compound  symmetry  system  measured  method  remark  result
Te2 V1  R3m  -  -  rVV10  -  lowest zone-center optical phonon frequency (negative if imaginary) 86.17 cm⁻¹
Nb3Rh  Pm-3n  +1.5% biaxial strain in the (001) plane  unstrained Nb3Rh (Pm-3n): volume = 16.73 Å³/atom (diffraction)  PET-MAD-S 1.6 (machine-learned potential)  -  volume per atom 17.3 Å³/atom
Cu1 Ti2 Zn1  I4/mmm  -  -  HSE06  without LO-TO splitting  top zone-centre optical mode 277 cm⁻¹
Al1 As2 In2 Sb1  Imm2  -  -  rVV10  -  theoretical bandgap energy 0.00 eV
NbPt2  Immm  +1.6% biaxial strain in the (001) plane, other dimensions held  -  SOGGA11  -  density of states within about 0.2 eV of the Fermi energy 0.581 states/eV per atom; average Fermi velocity 5.941 10⁵ m/s; energy relative to the unstrained structure 13.53 meV/atom; ⟨σ_∥⟩ (tension positive) 8.803 GPa
Bi1 Li1 Te2  R-3m  -  -  PBEsol on HSE06 bands+SOC  -  isotropically averaged electron mobility μ_e at 300 K 203.6 cm²/Vs; μ_n (⊥ c, T = 300 K) 256.9 cm²/Vs; c-axis electron mobility at 300 K 96.83 cm²/Vs; p-type carrier mobility at 300 K (orientational average) 24.29 cm²/Vs; 300 K ab-plane hole mobility μ_h 25.72 cm²/Vs; μ_h,c (300 K) 21.42 cm²/Vs
F6 Hf1 Hg1  Fm-3m  -  -  PBEsol  -  lowest zone-center optical phonon frequency (negative if imaginary) -25.10 cm⁻¹; average high-frequency dielectric constant 2.297; n_avg (long-wavelength limit, mean over directions) 1.516; optical birefringence (extraordinary minus ordinary) 0.000
Ag3 Ni1  P4/mmm  -  -  WC  -  ΔH_f 0.14 eV atom⁻¹
Hf2 Pd3 Pt3  Fmmm  -  -  PBEsol  -  theoretical bandgap energy 0.00 eV
Ca4SiGeO8  F222  -  -  rigid-ion Morse (force field)  -  bulk modulus B_0 96 GPa
Al1 As1 Ga2 P2  Cm  -0.8% uniaxial deformation along [100]  -  PBEsol  -  volume per atom 20.9 Å³/atom
H6 La1 Os1  R-3m  -  -  r2SCAN  -  calculated density 7.266 g/cm3; average distance from each atom to its closest neighbor 1.814 Å; unit cell dimension a 4.805 Å; c lattice constant 11.49 Å; mean distance between the lanthanum site and the 12 closest atoms 2.631 Å
Ag1 H6 Ir1 K2  P-3m1  -  -  rev-vdW-DF2  without LO-TO splitting  top zone-centre optical mode 1939 cm⁻¹
C1 Ge3 Nb1 Si3  Amm2  -  -  HSE06  -  theoretical bandgap energy 0.00 eV
Ba2 O1 S3 Sn1  Immm  -  -  MACE-MPA-0 (machine-learned potential)  -  lowest zone-center optical phonon frequency (negative if imaginary) -40.35 cm⁻¹
Ca1 Cl2 Hg1  R-3m  +1.12% [0001]/[11-20] shear strain  -  r2SCAN  -  theoretical minimum vertical band gap 3.693 eV